Compound & Space group & Case & Functional & Remark & Result & experiment \\
\hline
Li2BeSi & P63/mmc & - & r²SCAN & - & E_f -0.22 eV/atom & - \\
Au1 Er3 Ge1 S7 & P63 & - & GGA-PBEsol & 4f moments left out & magnetization M 0.00 Bohr magnetons per atom & - \\
MgCuAl2 & Cmcm & - & GGA-PBEsol & - & ratio of the resistivity along the least conductive direction to that along the most conductive 1.71; phonon-limited electrical resistivity at 300 K in the lowest-resistivity direction 4.81 uOhm cm; line resistivity at 8 nm linewidth and 300 K (square cross-section) 14.6 uOhm cm; Drude transport lifetime τtr at T = 300 K 20.0 fs; plasma frequency (PBEsol) 6.50 eV; resistivity due to phonon scattering at 77 K, calculated with Ziman's formula 0.61 uOhm cm & - \\
ordered Ba1.5Ca0.5PCl & Cm & - & at 0 K, r2SCAN+rVV10 & - & largest linear electro-optic coefficient at constant strain 4.85 pm/V; clamped (n³r)_max 58.3 pm/V; highest ratio of constant-strain n³r to relative permittivity along the field 3.89 pm/V & - \\
Ba1 O6 Te1 Zr1 & P312 & - & r²SCAN & - & magnetization M 0.00 Bohr magnetons per atom & - \\
Ra2NI & P-3m1 & - & r2SCAN+rVV10 & - & pressure coefficient of the mean refractive index 18.26 10⁻³ per GPa; maximum stress-optic coefficient 103.1 per TPa; maximum acousto-optic figure of merit M2 for longitudinal waves 44.19 10⁻¹⁵ s³/kg; maximum Brillouin figure of merit n⁷p²/(ρv) 577 10⁻⁹ m² s/kg & - \\
monoclinic gallium(III) sulfide & - & - & r2SCAN+rVV10 & - & εs 9.4 & Ga2S3 (γ, F-43m): static permittivity = 7.5 (298 K, infrared reflectivity) \\
sulvanite-type copper niobium selenide & - & - & derived from HSE06 and from r2SCAN's bands fitted to HSE06's (with spin-orbit coupling) & - & calculated electronic band gap Eg with SOC included 2.23 eV & band gap = 2.14 eV (powder, optical absorption) \\
Al3 I1 Mg1 Te4 & P3m1 & - & r2SCAN+rVV10, without spin-orbit coupling, averaged at 300 K & - & avg. mh* 1.72 mₑ & - \\
Cs2PdI2Br4 & I4/mmm & - & r2SCAN+rVV10 & - & D_calc 4.99 g/cm^3; decomposition energy (negative if stable) -9 meV atom⁻¹; cohesive energy 2.77 eV/atom & - \\
Ba4P2I & R-3m & - & optB86b-vdW & - & volume 43.3 Å3/atom & - \\
Br1 Cd1 Sb1 Sr1 & P-3m1 & - & HSE06+D3 & - & calculated band gap Eg 1.28 eV & - \\
B2 K1 Nb1 O6 & Pmn21 & without spin polarization & r2SCAN+rVV10 & - & D_calc 3.13 g/cm^3; cohesive energy 6.43 eV/atom & - \\
magnesium tetrafluoroborate (Mg(BF4)2) & P1 & - & r2SCAN+rVV10 & - & calculated band gap Eg 9.14 eV & - \\
As1 O8 P1 Sb2 & P-1 & - & r2SCAN, averaged at 300 K & - & avg. mh* 1.19 mₑ & - \\
LaYTe & I4/mmm & - & GGA-PBE & - & volume 30.5 Å3/atom & - \\
B4 Ba1 Pt6 & P-3m1 & - & r²SCAN & - & flat-surface absorptance averaged over the solar spectrum 50 %; localised surface plasmon Q factor (−ε1/ε2) for 633 nm light 0.00; optical reflectance for 633 nm light 49 %; visible light transmittance of a film 10 nm thick 32 % & - \\
Cl4 Ge1 Zn1 & P21/c & - & r2SCAN+D4 & - & magnetization M 0.00 Bohr magnetons per atom & - \\
Au1 Se1 Te1 & P2/c & - & r2SCAN+rVV10 & - & flat-surface absorptance averaged over the solar spectrum 39 %; localised surface plasmon Q factor (−ε1/ε2) for 633 nm light 0.24; optical reflectance for 633 nm light 65 %; visible light transmittance of a film 200 nm thick 0.0 %; variation of reflectance R with polarisation at 633 nm 2 points & - \\
Au1 Bi1 Li2 & Fm-3m & - & r²SCAN & - & flat-surface absorptance averaged over the solar spectrum 26 %; localised surface plasmon Q factor (−ε1/ε2) for 300 nm light 1.16; optical reflectance for 300 nm light 59 %; visible light transmittance of a film 10 nm thick 17 %; variation of reflectance R with polarisation at 300 nm 0 points; ratio of the second-largest to the largest principal plasma energy 1 & - \\
Ge3 Rh1 Sr1 & I4mm & - & r²SCAN & - & flat-surface absorptance averaged over the solar spectrum 38 %; localised surface plasmon Q factor (−ε1/ε2) for 532 nm light 0.00; optical reflectance for 532 nm light 43 %; visible light transmittance of a film 10 nm thick 39 %; variation of reflectance R with polarisation at 532 nm 3 points & - \\
ScNb3Ru4 & R-3m & - & r²SCAN & - & D_calc 9.54 g/cm^3; cohesive energy 6.47 eV/atom; total density of states (TDOS) at EF 0.81 per eV per atom & - \\
As1 Cs1 H1 Na1 & P3m1 & - & at 0 K, r2SCAN+rVV10 & - & largest linear electro-optic coefficient at constant strain 5.06 pm/V; maximum clamped electro-optic figure of merit n³r 48.0 pm/V; clamped n³r/ε in the optimal direction (ε parallel to the applied field) 6.36 pm/V & - \\
SrGa3 & I41/amd & - & r2SCAN+rVV10 & - & D_calc 5.58 g/cm^3; decomposition energy (negative if stable) 2 meV atom⁻¹; cohesive energy 3.29 eV/atom; total density of states (TDOS) at EF 0.26 per eV per atom & - \\
Lu3Th & Pm-3m & - & r²SCAN & - & D_calc 10.49 g/cm^3; decomposition energy (negative if stable) 50 meV atom⁻¹; cohesive energy 4.68 eV/atom; total density of states (TDOS) at EF 1.27 per eV per atom & - \\
BaRuIrAs2 & I-4m2 & - & r2SCAN+rVV10 & - & E_f -0.81 eV/atom & - \\
Cs2 O5 Se2 & C2/c & - & HSE & - & calculated band gap Eg 4.88 eV & - \\
PbHfF6 & Cmme & - & HSE & - & calculated smallest direct band-gap energy Eg,dir 6.63 eV & - \\
O12 Rb5 Re1 W2 & P21/m & - & r²SCAN & - & volume 22.6 Å3/atom & - \\
Pr3Al5O12 garnet & - & - & HSE & 4f levels left out & calculated band gap Eg 5.27 eV & - \\
In3 Mg4 N1 & P-3m1 & - & r²SCAN & - & E_f -0.34 eV/atom & - \\
B5 C1 Na1 & I4/mmm & - & r²SCAN & - & volume 9.6 Å3/atom & - \\